{"formula": "orthorhombic NbZr2HfO8", "sg": "Pmm2", "xc": "DFT-PBE", "mean atomic volume [Å³ per atom]": 11}
{"formula": "rock-salt BaSe", "sg": "Fm-3m", "xc": "PET-OMAD-S (machine-learned potential)", "mean atomic volume [Å³ per atom]": 35, "measured": "volume = 35.94 Å³/atom (diffraction)"}
{"formula": "tetragonal yttrium oxytelluride (Y2O2Te)", "sg": "I4/mmm", "xc": "DFT-PBE", "mean atomic volume [Å³ per atom]": 19}
{"formula": "MnFeGa2F10", "sg": "C2/m", "case": "-1.5% biaxial strain in the (001) plane", "xc": "MACE-MPA-0 (machine-learned potential)", "mean atomic volume [Å³ per atom]": 13}
{"formula": "tetragonal NbTiN2", "sg": "P4/mmm", "case": "uniaxial strain ε = -0.8% along [001]", "xc": "MACE-MPA-0 (machine-learned potential)", "mean atomic volume [Å³ per atom]": 10}
{"formula": "orthorhombic PbSi4CGe4", "sg": "Imm2", "xc": "DFT-r2SCAN", "mean atomic volume [Å³ per atom]": 21}
{"formula": "trigonal Al2NP", "sg": "P3m1", "xc": "optB86b-vdW", "mean atomic volume [Å³ per atom]": 15}
{"formula": "orthorhombic Hf2CSi", "sg": "Pmmn", "xc": "PET-MAD-S 1.6 (machine-learned potential)", "mean atomic volume [Å³ per atom]": 16}